When CsBrF4 (space group C2/m) is calculated with HSE06@PBE, the theoretical widest gap near the Fermi level is 5.024 eV and the theoretical gap between filled and empty levels is 5.024 eV.
When Zr substituting for Sc (site 1 of 2) in Sc2In3AlN6 (space group P3m1) (1 in 6) is calculated with rev-vdW-DF2, the theoretical widest gap near the Fermi level is 0.789 eV and the theoretical gap between filled and empty levels is 0.000 eV.
When Hf$_{5}$SiN$_{8}$ (space group F$\bar{4}$3m) is calculated with DFT-LDA, the theoretical widest gap near the Fermi level is 0.982 eV and the theoretical gap between filled and empty levels is 0.982 eV.
When P substituting for Si in SiC (space group R-3m) (1 in 14) is calculated with r2SCAN+D3(BJ), the theoretical widest gap near the Fermi level is 0.533 eV and the theoretical gap between filled and empty levels is 0.000 eV. Measurements on undoped SiC (phase not stated) find a band gap of 3.1 eV (polytype with 50% hexagonality).
We ran HSE06@PBE on Zr-site Hf (site 1 of 2) in ZrSiC$_{2}$ (space group P3m1) (1 out of 8) and found that its theoretical widest gap near the Fermi level is 1.426 eV and its theoretical gap between filled and empty levels is 1.426 eV.
We ran DFT (PBEsol) on a neutral S vacancy in defect chalcopyrite CdAl$_{2}$S$_{4}$ (periodic cell with 35 atoms) and found that its theoretical widest gap near the Fermi level is 2.230 eV and its theoretical gap between filled and empty levels is 2.230 eV. As measured, undoped CdAl2S4 (tetragonal, I-4) has a band gap of 4.2 eV (approximate).
We ran r2SCAN meta-GGA on Ge substituting for As (site 1 of 6) in Ga7AlAs8 (space group Pm) (1 in 16) and found that its theoretical widest gap near the Fermi level is 1.025 eV and its theoretical gap between filled and empty levels is 0.000 eV.
When S-site N (3-fold site) in Sr$_{2}$MgB$_{2}$S$_{6}$ (space group C2/m) (1 out of 18) is calculated with PBE0 (remark: doubtful), the theoretical widest gap near the Fermi level is 2.625 eV.
We ran DFT (PBEsol) on P substituting for Si in diamond cubic Si (space group Fd-3m) (1.85% P) and found that its theoretical widest gap near the Fermi level is 0.401 eV and its theoretical gap between filled and empty levels is 0.000 eV. In experiments on undoped Si (diamond structure, Fd-3m), the band gap is 1.12 eV.
We ran HSE06 hybrid DFT on Fe-site Ti in R-phase BiFeO$_{3}$ (1 out of 6) and found that its theoretical widest gap near the Fermi level is 1.542 eV, its theoretical gap between filled and empty levels is 0.481 eV, its net spin moment of the cell is 4 μB and its largest spin moment on one atom is 3.992 μB.
When neutral Sn on the Ge site (site 3 of 3) in ordered Sn$_{0.5}$Ge$_{1.5}$SiN$_{4}$ (space group Pm) (periodic cell with 28 atoms) is calculated with r2SCANh, the theoretical widest gap near the Fermi level is 3.283 eV and the theoretical gap between filled and empty levels is 3.283 eV.
We ran HSE06 hybrid DFT on O-site N (site 6 of 7) in ordered W$_{0.75}$Mo$_{0.25}$O$_{3}$ (space group Cm) (4.17% N-doped) (remark: doubtful: the cells may differ in a second way, such as a distortion that only some of them made, so their differences needn't come from the stated change) and found that its theoretical widest gap near the Fermi level is 1.737 eV and its theoretical gap between filled and empty levels is 1.737 eV.
We ran HSE03 on a neutral As vacancy (next to 2 Ga and 2 In) in In$_{2}$GaPAs$_{2}$ (space group Imm2) (periodic cell with 30 atoms) and found that its theoretical widest gap near the Fermi level is 1.169 eV and its largest spin moment on one atom is 0.041 μB.
When a neutral Se vacancy (site 7 of 7) in ordered GaSe$_{0.875}$S$_{0.125}$ (space group P3m1) (periodic cell with 48 atoms) is calculated with PBE0@PBE, the theoretical widest gap near the Fermi level is 1.535 eV and the theoretical gap between filled and empty levels is 1.535 eV.
When KRb3Se2Br6Cl6 (space group R3m) is calculated with revTPSS, the theoretical widest gap near the Fermi level is 2.108 eV and the theoretical gap between filled and empty levels is 2.108 eV.
When Si-site Ga (site 2 of 2) in LaSi$_{2}$NbO$_{8}$ (space group I$\bar{4}$m2) (1 out of 8) is calculated with r2SCAN meta-GGA (remark: doubtful: the cells may be in different spin or electronic states, so their differences needn't come from the stated change), the theoretical widest gap near the Fermi level is 2.885 eV.
We ran DFT (PBEsol) on ordered Hf$_{0.5}$Ti$_{0.5}$O$_{2}$ (space group C2/m) and found that its theoretical widest gap near the Fermi level is 3.415 eV and its theoretical gap between filled and empty levels is 3.415 eV. When Hf0.5Ti0.5O2 (orthorhombic, Pbcn) is measured, the optical gap is 3.42 eV (film, annealed, indirect allowed transition, XPS Hf:Ti 0.38:0.62, optical absorption).
We ran PBE0 on ordered MoS$_{0.5}$Se$_{1.5}$ (space group P3m1) and found that its theoretical widest gap near the Fermi level is 1.907 eV and its theoretical gap between filled and empty levels is 1.907 eV.
We ran DFT-LDA on ordered PbSn$_{2}$S$_{1.5}$Se$_{1.5}$ (space group Pm) (remark: doubtful: the k-points may have missed a band edge, or a crossing of bands) and found that its theoretical widest gap near the Fermi level is 0.296 eV and its theoretical gap between filled and empty levels is 0.296 eV.
When Cl substituting for S in a sheet of MoSSe (under +1% of biaxial strain in its plane, 1 in 12) is calculated with r2SCAN meta-GGA, the theoretical widest gap near the Fermi level is 1.606 eV and the theoretical gap between filled and empty levels is 0.000 eV.
We ran PBE+D3(BJ) on F substituting for O (next to 2 Ge and 1 Si) in GeSiO4 (space group Cmmm) (1 in 16) and found that its theoretical widest gap near the Fermi level is 2.189 eV and its theoretical gap between filled and empty levels is 0.000 eV.
We ran LAK on In-site Si in ordered In$_{0.25}$Ga$_{0.75}$Se (space group P3m1) (1 out of 4) and found that its theoretical widest gap near the Fermi level is 1.385 eV and its theoretical gap between filled and empty levels is 0.000 eV.
We ran rev-vdW-DF2 on ordered Sn$_{0.25}$Ge$_{0.75}$S$_{0.25}$Se$_{0.75}$ (space group Pm) and found that its theoretical widest gap near the Fermi level is 0.764 eV and its theoretical gap between filled and empty levels is 0.764 eV.
We ran r2SCAN meta-GGA on Te substituting for S in RbYOS (space group Pmm2) (1 in 8) and found that its theoretical widest gap near the Fermi level is 1.513 eV and its theoretical gap between filled and empty levels is 1.513 eV.
When an isolated sheet of HfSSe is calculated with WC, the theoretical widest gap near the Fermi level is 0.583 eV and the theoretical gap between filled and empty levels is 0.583 eV.
We ran HSE06@PBE on Cl substituting for O (site 5 of 5) in Y2GeSiO7 (space group Cm) (1 in 21) and found that its theoretical widest gap near the Fermi level is 3.429 eV, its theoretical gap between filled and empty levels is 1.400 eV, its net spin moment of the cell is 1 μB and its largest spin moment on one atom is 0.174 μB.
When a sheet of Sc2Ge2S5 is calculated with DFT (PBEsol), the theoretical widest gap near the Fermi level is 0.861 eV and the theoretical gap between filled and empty levels is 0.861 eV.
When P-site Se (8-fold site) in Sr$_{3}$P$_{4}$ (space group Cc) (1 out of 16) is calculated with HSEsol, the theoretical widest gap near the Fermi level is 0.635 eV and the theoretical gap between filled and empty levels is 0.000 eV.
When a neutral Zn vacancy (site 3 of 4) in 8H-ZnS (periodic cell with 48 atoms) is calculated with DFT (PBE) (remark: doubtful: the moment doesn't fit the electron count, so bands are partly filled on this k-mesh), the theoretical widest gap near the Fermi level is 1.871 eV and the theoretical gap between filled and empty levels is 0.000 eV. When undoped ZnS (8H, P63mc) is measured, the band gap is 3.83 eV.
When InPS$_{4}$ (space group C2) (biaxially strained by +0.75% in the (100) plane) is calculated with DFT (PBEsol), the theoretical widest gap near the Fermi level is 2.234 eV and the theoretical gap between filled and empty levels is 2.234 eV. As measured, unstrained InPS4 (I-4) has a band gap of 3.44 eV.
When N substituting for O (next to 2 Zr) in Pb2ZrTiO6 (space group Amm2) (8.33% N) is calculated with PW91, the theoretical widest gap near the Fermi level is 1.504 eV and the theoretical gap between filled and empty levels is 0.000 eV.
When Te-site As in ordered CdSe$_{0.5}$Te$_{0.5}$ (space group P3m1) (1 out of 9) is calculated with r2SCAN meta-GGA, the theoretical widest gap near the Fermi level is 0.644 eV and the theoretical gap between filled and empty levels is 0.000 eV.